Calculated properties

We ran DFT (r2SCAN) on the orthorhombic BaGeO3(001) surface (19.3 Å film) and found that its ionisation energy is 5.43 eV.
When InGa2P3 in P3m1 is calculated with PBEsol+D3 (remark: doubtful: it includes the strain energy of another functional's geometry), the formation enthalpy is -0.31 eV per atom.
When Pt2Ni3 in C2/m is calculated with DFT (LDA), the atomic volume is 12.1 Å³/atom.
We ran DFT-PBE on Ga_Ge in GeSi2 in C2/m (8.33% Ga) and found that its lattice parameter a is 13.04 Å, its unit cell dimension b is 3.944 Å, its c is 5.561 Å, its mean distance between the dopant and its 4 nearest neighbours is 2.439 Å and its change in average atomic volume is 0.126 %.
When the α-cristobalite SiO2(001) surface in P41212 (6.9 Å film) is calculated with HSE06@PBE, the ionisation energy is 9.26 eV. In experiments on SiO2 (amorphous), the ionisation energy is 9.4 eV.
We ran DFT-PBE on the Ga3PAs2(100) surface in Imm2 (3.9 Å film) and found that its ionisation energy is 5.32 eV.
We ran DFT (r2SCAN) on a neutral Ti-on-V antisite in TiVO3 in R3c (40-atom cell, from the pure elements) (remark: not the ground state) and found that its energy of formation is -0.78 eV.
When C_N in Ge3N4 in I-43d (1 in 16) is calculated with DFT-PBEsol, the net spin magnetisation per cell is 0.999 Bohr magnetons and the max. atomic spin moment ms is 0.355 Bohr magnetons.
We ran DFT-PBE on the Te8Se(100) surface in C2 (14.8 Å film) (remark: doubtful: it includes the strain energy of another functional's geometry) and found that its surface energy per unit area is 0.07 J/m2.
When Ba2SiGeO6 in P21 is calculated with DFT-PBEsol, the formation enthalpy is -2.68 eV per atom.
We ran DFT-PBEsol on a slab model of the (101) surface of Ta2Si (about 10 Å thick) and found that its electron work function is 4.07 eV.
When TiNiSi4 in R-3m is calculated with DFT (r2SCAN), the DOS within ~0.2 eV of EF is 0.317 states/eV per atom.
We ran DFT (LDA) on the Ga3SbS4(100) surface in I4/mmm (11.0 Å film) and found that its electron work function is 4.47 eV.
We ran DFT-PBEsol on ThCr2Si2-type BaZn2P2 and found that its atomic volume is 20.5 Å³/atom. Experiment gives BaZn2P2 (I4/mmm) a volume of 21.37 Å³/atom (diffraction).
When delta-WN in P-6m2 is calculated with vdW-DF-C09, the DOS within ~0.2 eV of EF is 0.502 states/eV per atom and the Fermi velocity averaged over the Fermi surface is 7.244 10⁵ m/s.
When the GaAlSb2(11-20) surface in R3m (11.0 Å film) is calculated with DFT-PBE, the calculated lowest direct band-gap energy E_dir is 0.604 eV.
When ZrSn3O8 in I-42m is calculated with MACE-MPA-0 (machine-learned potential), the atomic volume is 11.9 Å³/atom.
We ran DFT (LDA) on Cd4STe2Se in Pmm2 and found that its lattice parameter a is 4.365 Å, its unit cell dimension b is 8.738 Å and its c is 6.129 Å.
When a neutral Zr vacancy in HfZrO4 in P-4m2 (24-atom cell) is calculated with DFT-PBE, the mean outward NN displacement Δr around the defect is 0.104 Å and the maximum atomic displacement in the host lattice is 0.195 Å.
When a 2D slab of HfSnS4 in C2/m (3 layers) is calculated with PBE+D3(BJ), the mean nearest-neighbor separation is 2.548 Å, the thickness d from the bottommost to the topmost atom is 14.60 Å and the mean spacing of neighbouring layers is 5.828 Å.
When Zn5S4Te in I-4m2 is calculated with SevenNet-l3i5 (machine-learned potential), the formation enthalpy is -0.72 eV per atom.
When Ge_Si (site 2 of 4) in SnSi4C5 in R3m (1 in 12) is calculated with GFN1-xTB (tight binding), the calculated largest energy gap near the Fermi level is 1.907 eV and the calculated energy gap between occupied and unoccupied states is 1.907 eV.
When a neutral P vacancy (next to 1 Ga and 3 In) in In2Ga3P3As2 in Cm (30-atom cell) is calculated with DFT-PBE, the mean outward NN displacement Δr around the defect is -0.211 Å and the maximum atomic displacement in the host lattice is 0.436 Å.
When Sn3PbSe4 in Pm-3m is calculated with DFT-PBEsol, the formation enthalpy is -0.46 eV per atom.